DFT results

| Crystal | Symmetry | System | Theory | Remark | Result | measured |
|---|---|---|---|---|---|---|
| MgGePBi | R3m | at 4 GPa | PET-MAD-S 1.6 (machine-learned potential) | - | mean atomic volume 24.1 A^3/atom | - |
| NiHgZn2 | P4/mmm | - | PET-OMat-S (machine-learned potential) | - | C44 2.92 GPa; polycrystalline Poisson's ratio ν (Hill average) 0.406 | - |
| ordered Zr0.5Ti0.5Cu | P4mm | ε_biax = +0.5% in the (001) plane | MACE-MPA-0 (machine-learned potential) | - | mean atomic volume 16.1 A^3/atom | - |
| Ge2Si3C3Sn2 | R3m | - | DFT (LDA) | - | mean atomic volume 16.1 A^3/atom | - |
| GeSi2C2 | R3m | - | DFT (LDA) | - | DOS within ~0.2 eV of E_F 0.208 states/eV per atom | - |
| Ag2Cu3InSn2 | Pm | - | DFT-PBE | - | DOS within ~0.2 eV of E_F 0.308 states/eV per atom | - |
| PbSiGe2 | R3m | - | PET-MAD-S 1.6 (machine-learned potential) | - | mean atomic volume 26.4 A^3/atom | - |
| ordered Mg0.5Zn0.5O | R3m | - | PET-OMat-S (machine-learned potential) | - | mean atomic volume 12.3 A^3/atom | - |
| Al3NPAs | P3m1 | - | DFT (LDA) | - | G_VRH 42.18 GPa; VRH Young's modulus 110.5 GPa; C11 146.3 GPa; C12 70.35 GPa; C13 56.54 GPa; C33 216.1 GPa | - |
| WMo2N3 | C2/m | ε_biax = +1% in the (001) plane | DFT-PBEsol | - | lattice constant a 14.87 angstrom; lattice parameter b 2.857 angstrom; lattice parameter c 5.647 angstrom; crystallographic density D_x 11.56 g/cc; average nearest-neighbor distance 2.163 angstrom; minimum first-shell coordination distance d_min of W 2.156 angstrom | - |
| AlN | F-43m | +0.75% uniaxial strain along [111] | PBE+D4 | without LO-TO splitting | maximum zone-center phonon frequency (no LO-TO splitting) 655 cm⁻¹ | AlN (F-43m): highest zone-centre phonon = 646 cm⁻¹ (film, infrared spectroscopic ellipsometry) |
| ordered MoS1.25Se0.75 | Pm | - | DFT-PBEsol | doubtful: it includes the strain energy of another functional's geometry | ΔE_f -0.88 eV/atom | - |
| NaBiS2 | P-6m2 | - | DFT (r2SCAN) | - | CBM effective mass 0.28 m0 | - |
| Na2GeO3 | Cmc21 | pressurized to 10 GPa | HSE06@PBE | - | computed band gap 5.39 eV | - |
| hexagonal close-packed Li | - | shear strain of +5.4% between the [11-20] and [1-100] directions | PET-OMat-S (machine-learned potential) | - | E_strained − E_unstrained 0.311 meV atom⁻¹; shear stress σ_s 0.152 GPa | - |
| SnGeSi2O8 | Imm2 | +1% biaxial strain in the (010) plane | DFT (r2SCAN) | - | directionally averaged hole effective mass (harmonic mean) 1.359 m0 | - |